Calculated properties

NbTa₃As₄ (space group C2); DFT-LDA; formation energy: -0.6 eV/atom
ZrWSn2Se3S5 (space group P1); r²SCAN; formation energy: -0.7 eV/atom
Nb₂Ta₂CN (space group P3̄m1); r2SCAN+SOC; formation energy: -0.8 eV/atom
InAuSn (space group I4/mmm); DFT-LDA; formation energy: -0.1 eV/atom
Ir₇Mo (space group Fm3̄m); GGA-PBEsol; formation energy: -0.1 eV/atom
Sn7C (space group Cm); DFT-LDA; formation energy: 0.5 eV/atom
ZnRu₂W (space group Fm3̄m); r²SCAN; formation energy: -0.2 eV/atom
Mg₄GeSe₄S (space group Cm); PET-OMAD-S (machine-learned potential); formation energy: -1.1 eV/atom
TiAl3 (space group P63/mmc); r²SCAN; formation energy: -0.4 eV/atom; vs experiment: TiAl3 (I4/mmm): formation enthalpy -148 kJ/mol (at 298 K, by direct reaction calorimetry)
CaInI3 (space group Cmcm); r²SCAN; formation energy: -1.5 eV/atom
TiGe3C4 (space group P3m1); RPA@r2SCAN; formation energy: 0.2 eV/atom
V₂ZrHfGe₂ (space group I4mm); MS0 (remark: doubtful: it includes the strain energy of another functional's geometry); formation energy: -0.7 eV/atom
PtTa (space group P4/nmm); MS-B86bl; formation energy: -0.6 eV/atom
SrAs₂SeS₃ (space group P1); MS-PBEl; formation energy: -0.7 eV/atom
La2ZnGa (space group Pmm2); BLYP (remark: doubtful: it includes the strain energy of another functional's geometry); formation energy: -0.4 eV/atom
Cd3Pt4Al (space group I4/mmm); PET-OMAD-S (machine-learned potential); formation energy: -0.5 eV/atom